TiWB (Cmcm); TM; mean atomic volume: 12.2 A^3/atom
Ge4Si (R3m); r²SCAN+SOC; calculated electronic band gap: 0.57 eV; vs measured: Ge0.8Si0.2 (diamond, random alloy, Fd-3m): band gap = 0.85 eV (300 K)